- Ag2Zn2Fe(PO4)3 (Cc): r²SCAN+U volume 11.1 Å³ per atom
- ErTaO4 (P2/c): r²SCAN volume 12.0 Å³ per atom; vs experimental value: volume = 12.17 Å³/atom (diffraction)
- AuSi3C4As (P3m1): r²SCAN volume 11.9 Å³ per atom
- TlCu3In6GeTeSe12 (R3): r²SCAN+rVV10 volume 27.0 Å³ per atom
- Th2InN (P4/nmm): r²SCAN volume 25.8 Å³ per atom
- fergusonite NbTbO4: r²SCAN volume 12.4 Å³ per atom; vs experimental value: volume = 12.99 Å³/atom (296 K, diffraction)
- Ge4Te3Se (R3m): r²SCAN+rVV10 volume 27.2 Å³ per atom
- B4AsP3 (Pmn21): HSE06 volume 12.0 Å³ per atom